Computed values

Within N12, monoclinic Cu2CoIrS4 (Pm) is found to have a volume of 16.8 Å³ per atom. Within DFT (LDA), rhombohedral ordered Mg0.2Zn0.8S (R3m) (remark: doubtful: it includes the strain energy of another functional's geometry) is found to have an energy of formation of -0.95 eV per atom. Within DFT-PBEsol, rhombohedral Pb3CdSnS5 (R3m) (+1% uniaxial strain parallel to [0001]) is found to have an energy relative to the unstrained cell of 0.429 meV/atom and a uniaxial stress, positive in tension of 0.578 GPa. CdHg3ZnS5 (R3m) was studied in r2SCAN+D3(BJ), where its mean electron mass equals 0.06 electron masses. cubic CoNi3Al8 (Pm-3m) was studied in PET-OMat-S (machine-learned potential), where its shear modulus (Hill average) equals 39.60 GPa, its Young's modulus (Hill average) equals 105.8 GPa, its highest zone-centre vibration of the computed cell equals 327.1 cm⁻¹, its energy of mixing from CoAl2 and NiAl2 in the Fm-3m structure equals -0.317 meV/atom, its Poisson's ratio (Hill average) equals 0.336 and its longitudinal speed of sound in a polycrystal equals 6.246 km/s. Within DFT-PBEsol, fluorite-type CoSi2 ((111) biaxial strain, ε = +1%) is found to have a resistivity times mean free path, ρλ (in the basal plane) of 9.387 10⁻¹⁶ Ω m², a resistivity times mean free path, ρλ (along c) of 9.250 10⁻¹⁶ Ω m², an energy relative to the unstrained cell of 2.894 meV/atom and a mean in-plane stress, positive in tension of 3.593 GPa. Within DFT-HSE06, Sr2Ir (Fm-3m) is found to have a density of states within about 0.4 eV of the Fermi level of 0.635 states/eV per atom. Within MS1, hexagonal MgCuAl (P-62m) is found to have a volume of 16.2 Å³ per atom. Within evGW0@r2SCAN, CdCN2 (R-3m) (+1% biaxial strain in the (0001) plane) is found to have a calculated smallest direct gap of 4.030 eV. Within r2SCANh, tetragonal HfGeO4 (I4_1/amd) is found to have a calculated smallest direct gap of 5.923 eV. tetragonal CaAgIn (I4/mmm) was studied in r2SCAN+SOC, where its energy of formation equals -0.40 eV per atom. rhombohedral Ag3TiF7 (R3m) (+2% uniaxial strain parallel to [11-20]) was studied in DFT-PBEsol, where its lowest optical phonon at the zone centre (negative if imaginary) equals 37.56 cm⁻¹, its mean electronic relative permittivity equals 3.961 and its long-wavelength refractive index (mean over directions) equals 1.990. Within r2SCAN+D3(BJ), triclinic ordered PdSi0.5Ge0.5S4 (P-1) is found to have a mean distance from Ge to its 6 nearest neighbours of 2.392 Å. trigonal CaVZnF6 (P312) was studied in AM05, where its lowest optical phonon at the zone centre (negative if imaginary) equals 102.5 cm⁻¹. tetragonal Ti2ZrVGe2 (P-4m2) was studied in DFT-PBEsol, where its volume equals 16.3 Å³ per atom. Zr4PdAg (P4/mmm) was studied in WC, where its density of states within about 0.4 eV of the Fermi level equals 0.663 states/eV per atom. When NiTe2 (P-3m1) is measured, the volume is 22.94 Å³/atom (diffraction). cubic NiTe2 (Pa-3) was studied in DFT-r2SCAN, where its volume equals 21.8 Å³ per atom. monoclinic CdSc2In (C2/m) was studied in SOGGA11, where its density of states within about 0.4 eV of the Fermi level equals 0.807 states/eV per atom. Within DFT (LDA), hexagonal LiBeAs (P6_3/mmc) is found to have a hole mass (harmonic mean over directions) of 0.357 m_e. Within DFT-r2SCAN, hexagonal NbIrCo (P6_3/mmc) (P = 8 GPa) is found to have a volume of 13.5 Å³ per atom. monoclinic Pb3S2I2 (C2/m) was studied in PET-MAD-S 1.6 (machine-learned potential), where its bulk modulus equals 19 GPa. Within DFT-PBEsol, Ag2ZnGeS3Se (Cm) is found to have a volume of 21.6 Å³ per atom. trigonal Sn2TiS2Se4 (P3m1) was studied in r2SCAN+D3(BJ), where its calculated smallest direct gap equals 0.528 eV. Within DFT (LDA), cubic Y3GaN (Pm-3m) (+0.8% uniaxial strain parallel to [001]) is found to have a volume of 20.2 Å³ per atom.